According to HSE06@PBE, Li5SbO5 [C2/m] (+3% uniaxial strain along [001]) has a calculated band-gap energy of 4.73 eV.

According to LDA, TiNbN2 (titanium niobium nitride) [P-6m2] (under an applied pressure of 4 GPa) has a cell volume per atom of 9.6 Å³/atom.

At the r2SCAN level, hunchunite (Au2Pb) ((001) in-plane biaxial strain of +2%, no out-of-plane cell relaxation) (remark: without LO-TO splitting) shows an ω_max(Γ) of 156 cm^-1.

According to SevenNet-0 (machine-learned potential), body-centered cubic Ni has a cell volume per atom of 10.9 Å³/atom. In experiments on Ni (Fm-3m), the volume is 10.94 Å³/atom (293 K, diffraction).

At the PBEsol level, Sn2SSe [R-3m] (lattice parameters set to Pb2SSe values) shows a mean distance to the closest neighbouring atom of 2.995 Å and an average Sn-site bond length (6 nearest neighbors) of 3.001 Å.

According to PBEsol, a two-dimensional crystal of VSSe has a net spin moment of 0.28 μB per atom.

At the revPBE+D3(BJ) level, GeSiO4 [Cmmm] (-0.8% uniaxial strain parallel to [100]) shows a cell volume per atom of 8.6 Å³/atom.

According to WC, Ru4RhCoAl6 [P4mm] (+1.5% biaxial strain in the (001) plane) has a density of electronic states g(E) within roughly 0.4 eV on either side of the Fermi level of 0.560 states/eV per atom.

At the PBE level, K2Au2I3F3 [Fmm2] shows a cell volume per atom of 36.4 Å³/atom.

At the GFN1-xTB (tight binding) level, zinc-blende InAs [F-43m] (-3% biaxial strain in the (001) plane) shows a cell volume per atom of 27.6 Å³/atom. Measurements on unstrained InAs (F-43m) find a volume of 27.79 Å³/atom (diffraction).

At the PBEsol level, intermetallic W3Mo [P2/m] (-1.5% uniaxial strain parallel to [100]) shows a cell volume per atom of 15.5 Å³/atom.

At the HSE03 level, LiBiHfTiO6 [F-43m] shows a calculated band-gap energy of 2.34 eV.

At the PBE0 level, BaHfO2S [P4/mmm] shows a calculated band-gap energy of 3.97 eV.

At the PBE level, rhombohedral NaAsF6 shows a calculated minimum direct band gap of 4.650 eV.

According to LDA, Fe2CoMnB2 (iron cobalt manganese boride) [Fmm2] has a net spin moment of 0.65 μB per atom.

According to r2SCAN, a sheet of HfTiS2Se2 (+0.8% biaxial strain in its plane) has an ionization potential (IP) of 5.99 eV.